Simulation summary

Calculations on Be2RaP2(100) [I4/mmm, #139] (7.5 Å film) with r²SCAN+D3(BJ)-ATM yield a calculated band gap of 0.57 eV. With mTASK, we obtain for Hg2SeS [P21/m, #11] a calculated band gap of 2.00 eV. Calculations on InAlN2 [P4/mmm, #123] with HSE06 yield a calculated band gap of 2.42 eV. Experimentally, Al0.5In0.5N (alloy, wurtzite, P63mc) has an optical gap of 2.56 eV (film, sputtered on sapphire, degenerate n-type 10^20-10^21 cm-3, Burstein-Moss shifted). Calculations on GaAl3BAs5 [Imm2] with HSEsol yield a calculated band gap of 1.42 eV. With HSE06, we obtain for the (11-20) surface of corundum-type V2O3 [R-3c] (7.2 Å film) (remark: doubtful) a calculated band gap of 0.99 eV. When bulk V2O3 (monoclinic, antiferromagnetic insulator, C2/c) is measured, the band gap is 0.75 eV (single crystal, optical conductivity). Calculations on BaCuSbTe3 [P21/m] with N12-SX yield a calculated band gap of 1.10 eV. Calculations on Ga2In2P3As(11-20) [P3m1, #156] (6.0 Å film) with HSE06 yield a calculated band gap of 1.68 eV. Calculations on a sheet of CaMnCl4 [P2/m] (2 layers) with rVV10 yield a calculated band gap of 1.98 eV. With HSE06, we obtain for AlGaSrSe4(100) [P4/nbm, #125] (3.8 Å film) a calculated band gap of 3.35 eV. Calculations on the (010) surface of ErSeO3Cl [Pnma] (10.4 Å film) with PBEsol (remark: doubtful) yield a calculated band gap of 0.56 eV. Calculations on PtSnS3Se [Cm, #8] with HSE06+D3(BJ) yield a calculated band gap of 1.82 eV. With r2SCAN, we obtain for the (100) surface of Ti2Au3 [P4/nmm] (6.7 Å film) a calculated band gap of 0.00 eV. With r2SCAN, we obtain for Cu2TeSe3(010) [Cc, #9] (17.1 Å film) a calculated band gap of 0.27 eV. With HSE12s, we obtain for GaPtBa(100) [P4/nmm, #129] (4.6 Å film) a calculated band gap of 0.00 eV. Calculations on the (100) surface of Np2Ni2In [P4/mbm] (7.0 Å film) with r2SCAN (remark: not the ground state) yield a calculated band gap of 0.00 eV. With PBEsol+DMFT, we obtain for PdNi [P3m1] a calculated band gap of 0.00 eV.